DFT results

1. alpha-quartz silicon(IV) oxide: DFT (PBE) theoretical E$_g$ (direct) 5.968 eV; vs measured: SiO2 (P42/mnm): optical gap 8.75 eV (single crystal, 290 K, optical absorption threshold)
2. Mn2ZnAl (space group P4/mmm), +1.6% uniaxial strain along [001], other dimensions held: DFT (PBEsol) total magnetic moment per atom 1.27 μB/atom
3. ZnPb$_2$SSe$_2$ (space group Cm): DFT-LDA theoretical band-gap energy 0.60 eV
4. TaHfVS$_6$ (space group P3m1), +2% axial strain in the [1$\bar{1}$00] direction: DFT (PBE) total magnetic moment per atom 0.12 μB/atom
5. InSc$_6$YN$_8$ (space group C2/m), under 3 GPa: DFT (PBEsol) theoretical band-gap energy 0.28 eV
6. CsBiF6 (space group R-3): HSE06@PBE theoretical band-gap energy 5.18 eV
7. InScYN$_3$ (space group P3m1): DFT (PBEsol) m$_e$* 0.46 m₀
8. CoTaZrSi$_2$ (space group I$\bar{4}$m2): DFT (PBEsol) theoretical band-gap energy 0.00 eV